Simulation summary

K3Cl2Br in P-3m1, neutral bromine vacancy, 36-atom cell by HSE06@PBE => calculated largest Eg near the Fermi energy 4.496 eV, calculated ε(lowest unoccupied) − ε(highest occupied) 0.499 eV, total spin moment ms of the cell 0.961 μ_B, largest on-site spin moment 0.006 μ_B
Y2Sc3InAl2N8 in Pm by DFT (PBEsol) => electron effective mass 0.33 m0
B4 MgO(10-10) surface, 5.7 Å film by DFT (PBE) => calculated minimum direct band gap 2.952 eV [lab value: bulk MgO (Fm-3m): band gap 7.8 eV]
TiMoN(110) surface in Imma, 5.9 Å film by DFT (PBEsol) => vacuum work function 3.52 eV
ordered LuSe0.75S0.25 in Pm-3m by r2SCAN meta-GGA => formation energy from the elements -1.84 eV atom⁻¹
BiSb3Se2Te4 in Cm, neutral antimony-on-tellurium antisite defect (site 1 of 4), 30-atom cell, from the pure elements by revPBE+D3(BJ) (remark: doubtful: it includes the strain energy of another functional's geometry) => E_form 0.98 eV
LuTaO4 in P2/c, (001) surface, 10.5 Å film by MACE-MPA-0 (machine-learned potential) => E_surf 1.29 J/m2
famatinite-type Cu3AsSe4, substitutional antimony impurity at the arsenic site, 1 in 4 by r2SCAN meta-GGA => density of states within about 0.4 eV of the Fermi energy 0.351 states/eV per atom
SrAl4 in I4/mmm by r2SCAN+rVV10 => density of states within about 0.4 eV of the Fermi energy 0.248 states/eV per atom
ordered Si0.75Ge0.25 in Imm2, neutral germanium interstitial, 32-atom cell by r2SCAN meta-GGA => calculated ε(lowest unoccupied) − ε(highest occupied) 0.000 eV
ordered Ge0.5Si0.5O2 in Pmmm, substitutional gallium impurity at the germanium site (site 2 of 2), 1 in 6 by DFT (PBEsol) => cell length a 2.787 Å, lattice parameter b 6.105 Å, unit cell dimension c 6.139 Å, average nearest-neighbor distance at the 6-coordinate dopant site 1.917 Å, relative change in mean atomic volume 0.710 %
LaCu2Ge2 in I4/mmm, neutral lanthanum vacancy, 25-atom cell by r2SCAN meta-GGA => density of states within about 0.4 eV of the Fermi energy 0.328 states/eV per atom
NiPdPt2Co4O8 in C2/m by HSEsol => calculated electronic band gap 0.00 eV
LiAg2Ga in Fm-3m by DFT (PBE) => cell length a 6.375 Å, calculated density 7.497 g/cm^3, average nearest-neighbor distance 2.760 Å, smallest interatomic separation 2.760 Å
HfZr3CN3 in P3m1, substitutional boron impurity at the carbon site, 1 in 4 by DFT (PBEsol) => substitution energy E_sub 1.36 eV
HfSi2N4 in Pm by DFT (PBE) => calculated largest Eg near the Fermi energy 2.524 eV, calculated ε(lowest unoccupied) − ε(highest occupied) 2.524 eV